Q: What does GW (G₀W₀@r2SCAN) give for Se8S [C2] (start: r²SCAN)?
A: The calculated band gap is 1.80 eV.

Q: What does DFT-HSE06 give for MgGa₂GeN₄ [I4̄2m]?
A: The calculated band gap is 3.40 eV.

Experiment gives Lu2Si2O7 (C2/m) an optical gap of 7.15 eV (10 K, exciton peak in synchrotron VUV luminescence excitation).
Q: What does DFT-HSE06 give for Lu2Si2O7 [P43212]?
A: The calculated band gap is 7.03 eV.

Task: estimate the G0W0 with spin-orbit coupling result for HfZr3Sn4O12 [P1].
Answer: calculated band gap 3.33 eV

Task: estimate the DFT-r2SCAN result for La2Po2O7 [Fd-3m].
Answer: calculated band gap 2.14 eV

Task: estimate the r2SCAN+rVV10 result for Ta₄S₉ [R3m].
Answer: calculated band gap 0.00 eV

Task: estimate the DFT-HSE06 result for PbTcO3 [P31c].
Answer: calculated band gap 2.53 eV

Experiment gives GaAs0.25Sb0.75 (alloy, F-43m) a band gap of 0.68 eV (polycrystal, 300 K, optical).
Q: What does DFT-HSE06 give for Ga4Sb3As [C2]?
A: The calculated band gap is 0.91 eV.

As measured, Ba2BiTaO6 (R-3) has a band gap of 3.2 eV (film, 40 nm, optical absorption).
Q: What does DFT-HSE06 give for Ba₂BiTaO₆ [R3̄]?
A: The calculated band gap is 3.59 eV.

Task: estimate the DFT-HSE06 result for Ca7SnGe8F48 [R3].
Answer: calculated band gap 6.20 eV

Q: What does DFT-HSE06 give for Hg₂ZnS₃ [Cmc2₁]?
A: The calculated band gap is 1.26 eV.

Q: What does DFT-HSE06 give for Na₁₇Li₃H₂(CH₃)₂(CN₂)₈ [P1]?
A: The calculated band gap is 5.00 eV.

Task: estimate the DFT-HSE06 result for Ra3(AsO4)2 [P-3m1].
Answer: calculated band gap 5.75 eV

Q: What does DFT-HSE06 give for GeVO4 [Cmcm]?
A: The calculated band gap is 3.23 eV.

Q: What does DFT-HSE06 give for Li8Cd4InSn2SbTe16 [Pm]?
A: The calculated band gap is 0.90 eV.

Q: What does DFT-HSE06 give for Cd2TeS [I-42d]?
A: The calculated band gap is 1.59 eV.